Calculations on Pb2InNbO6 (Amm2) with PBEsol (remark: doubtful) yield a conduction-band effective mass of 0.90 m0.

With PBE, we obtain for TiPdSi2 (Pmn21) (+1% uniaxial strain along [100]) an average DOS within approximately ±0.2 eV of the Fermi level of 0.438 states/eV per atom, a strain energy Es of 0.575 meV atom⁻¹ and a uniaxial normal stress (compression negative) of 1.223 GPa.

With AM05, we obtain for CaCu5-type SrCu5 (+4.5% biaxial strain in the (0001) plane) an atomic volume of 16.2 Å3/atom. Experimentally, unstrained SrCu5 (P6/mmm) has a volume of 16.21 Å³/atom (diffraction).

Calculations on HfTa5C6 (P-3m1) with PBEsol yield an average DOS within approximately ±0.4 eV of the Fermi level of 0.300 states/eV per atom.

With LDA, we obtain for cubic lead titanium oxide (started as Pm-3m) a computed band-gap energy of 1.47 eV.

Calculations on WZrGe2Si2 (Amm2) with r²SCAN yield an average DOS within approximately ±0.4 eV of the Fermi level of 0.312 states/eV per atom.

With TPSS, we obtain for platinum diphosphide (PtP2) (C2/c) (remark: doubtful: the gap is so narrow that the bands may be crossed or inverted) a computed band-gap energy of 0.06 eV.

Calculations on AgGaTe2 (I-42d) with r²SCAN yield a computed lowest direct band-gap energy E_dir of 0.714 eV. Experimentally, AgGaTe2 (I-42d) has a band gap of 1.32 eV (chalcopyrite, 298 K, direct).